DFT results

1. Al1 N2 Sc1 (space group P3m1): r²SCAN hole conductivity effective mass (directional harmonic mean) 2.793 m0
2. Ba2 Cu1 I1 O2 (space group R3̄m): GGA-PBEsol (remark: doubtful) hole conductivity effective mass (directional harmonic mean) 4.670 m0
3. C2 Si1 Zr1 (space group R3m), uniaxial strain ε = +2.25% along [0001]: GGA-PBE hole conductivity effective mass (directional harmonic mean) 0.751 m0
4. S1 Te1 Zn2 (space group R3m), uniaxial strain ε = -1.5% along [0001]: PBE+U hole conductivity effective mass (directional harmonic mean) 0.244 m0, energy difference ΔE with respect to the unstrained lattice 1.617 meV/atom, uniaxial stress σ (positive in tension) -1.380 GPa
5. 2H-LiNbS₂ (space group P6₃/mmc), 6 GPa: TASK hole conductivity effective mass (directional harmonic mean) 0.480 m0
6. CaMg2Bi2 (space group P-3m1), at 4 GPa: GLLB-SC hole conductivity effective mass (directional harmonic mean) 0.187 m0; vs experimental value: CaMg2Bi2 (P-3m1) at ambient pressure: hole mass 0.46 m_e (single crystal, density-of-states mass from room-temperature Seebeck and Hall data)
7. Al1 Ga3 P4 (space group R3m), at the lattice parameters of Ga₃AlAs₄: GGA-PBEsol hole conductivity effective mass (directional harmonic mean) 0.172 m0
8. rock-salt CaS (space group Fm-3m), at 1 GPa: GGA-PBEsol hole conductivity effective mass (directional harmonic mean) 0.467 m0, G_H 43.34 GPa, E_VRH 106.6 GPa, single-crystal elastic constant C11 149.3 GPa, single-crystal elastic constant C12 24.06 GPa
9. Al2 As3 In1 (space group I4̄m2): r2SCAN+D3(BJ) hole conductivity effective mass (directional harmonic mean) 0.209 m0
10. ZnTe (space group F-43m), +2% uniaxial strain along [111]: PBE+D3 hole conductivity effective mass (directional harmonic mean) 0.187 m0, energy difference ΔE with respect to the unstrained lattice 2.603 meV/atom, uniaxial stress σ (positive in tension) 1.544 GPa; vs experimental value: unstrained ZnTe (zincblende, F-43m): hole mass 0.6 m_e
11. C4 Si3 Ti1 (space group P4̄m2), (001) biaxial strain, ε = -2%: r²SCAN hole conductivity effective mass (directional harmonic mean) 0.618 m0, energy difference ΔE with respect to the unstrained lattice 11.62 meV/atom, mean in-plane stress σ_∥ (positive = tensile) -8.240 GPa
12. ceria (CeO2) (space group Fm-3m), at 10 GPa: r²SCAN hole conductivity effective mass (directional harmonic mean) 1.321 m0
13. antifluorite Rb2S (space group Fm-3m): GGA-PBEsol (remark: doubtful) hole conductivity effective mass (directional harmonic mean) 2.494 m0
14. Cs2 Ge1 H6 (space group Fm3̄m): r²SCAN hole conductivity effective mass (directional harmonic mean) 1.561 m0
15. rutile SnO2 (space group P42/mnm), -1.6% biaxial strain in the (001) plane: LDA hole conductivity effective mass (directional harmonic mean) 1.412 m0, energy difference ΔE with respect to the unstrained lattice 6.141 meV/atom, mean in-plane stress σ_∥ (positive = tensile) -5.360 GPa
16. cubic BaCl2 (space group Fm-3m): LDA hole conductivity effective mass (directional harmonic mean) 1.067 m0, G_H 14.26 GPa, E_VRH 38.12 GPa, single-crystal elastic constant C11 62.84 GPa, single-crystal elastic constant C12 26.96 GPa
17. zinc blende beryllium telluride, uniaxial ε_[111] = +1%, ε_⊥ = 0: PBE+SOC hole conductivity effective mass (directional harmonic mean) 0.261 m0
18. Hg1 Mg1 S2 (space group P4̄m2), (001) biaxial strain, ε = -2%: GGA-PBEsol hole conductivity effective mass (directional harmonic mean) 0.336 m0, G_H 15.67 GPa, E_VRH 43.34 GPa, single-crystal elastic constant C11 89.75 GPa, single-crystal elastic constant C12 40.31 GPa
19. B₆O (boron suboxide) (space group R3̄m), (0001) biaxial strain, ε = -2%: GGA-PBEsol (remark: doubtful) hole conductivity effective mass (directional harmonic mean) 0.552 m0
20. Al1 B1 N2 (space group P4̄m2), (110) biaxial strain, ε = -2%: r²SCAN hole conductivity effective mass (directional harmonic mean) 0.704 m0, energy difference ΔE with respect to the unstrained lattice 10.41 meV/atom, mean in-plane stress σ_∥ (positive = tensile) -10.51 GPa
21. zinc blende cadmium telluride (space group F4̄3m), uniaxial strain ε = -2% along [111]: revPBE+D3(BJ) hole conductivity effective mass (directional harmonic mean) 0.183 m0; vs experimental value: unstrained CdTe (zincblende, F-43m): hole mass 0.75 m_e (300 K)
22. fluorite cadmium fluoride (space group Fm3̄m): LDA hole conductivity effective mass (directional harmonic mean) 2.809 m0
23. zinc blende ZnS (space group F4̄3m): LDA hole conductivity effective mass (directional harmonic mean) 0.338 m0; vs experimental value: hole mass 0.59 m_e (zincblende, 300 K)
24. Ca1 Mg2 Sb2 (space group P3̄m1): PBEsol+D3 hole conductivity effective mass (directional harmonic mean) 0.210 m0
25. NaSbF₆ (sodium hexafluoroantimonate) (space group Fm3̄m): GGA-PBEsol (remark: doubtful) hole conductivity effective mass (directional harmonic mean) 5.140 m0
26. AlB2N2P (space group I-4m2), -1.2% biaxial strain in the (001) plane: GGA-PBE hole conductivity effective mass (directional harmonic mean) 0.379 m0, energy difference ΔE with respect to the unstrained lattice 3.677 meV/atom, mean in-plane stress σ_∥ (positive = tensile) -5.049 GPa
27. SrSe (strontium selenide) (space group Fm3̄m), at the lattice parameters of CaSe: r²SCAN hole conductivity effective mass (directional harmonic mean) 0.415 m0
28. B4 zinc oxide, (0001) biaxial strain, ε = +1.5%: LDA hole conductivity effective mass (directional harmonic mean) 0.499 m0, energy difference ΔE with respect to the unstrained lattice 3.413 meV/atom, mean in-plane stress σ_∥ (positive = tensile) 3.229 GPa; vs experimental value: unstrained ZnO (wurtzite, P63mc): hole mass 0.59 m_e (single value)
29. Ca2 Mo1 O8 W1 (space group I4̄): GGA-PBE hole conductivity effective mass (directional harmonic mean) 2.275 m0, G_H 33.29 GPa, E_VRH 86.68 GPa, maximum zone-centre vibrational frequency of the computational cell 895.3 cm-1, E_mix (ref. CaMoO₄ and CaWO₄, both I41/a) 0.149 meV/atom, VRH Poisson's ratio 0.302
30. As3 Mg6 Sb1 (space group Cm): optB88-vdW hole conductivity effective mass (directional harmonic mean) 0.154 m0, E_mix (ref. Mg₃Sb₂ and Mg₃As₂, both P3̄m1) 16.51 meV/atom
31. As1 B2 Sb1 (space group R3m), uniaxial strain ε = -3% along [0001]: r²SCAN hole conductivity effective mass (directional harmonic mean) 0.223 m0, energy difference ΔE with respect to the unstrained lattice 13.48 meV/atom, uniaxial stress σ (positive in tension) -9.098 GPa
32. TlScSe2 (space group I4/mcm): r²SCAN hole conductivity effective mass (directional harmonic mean) 0.682 m0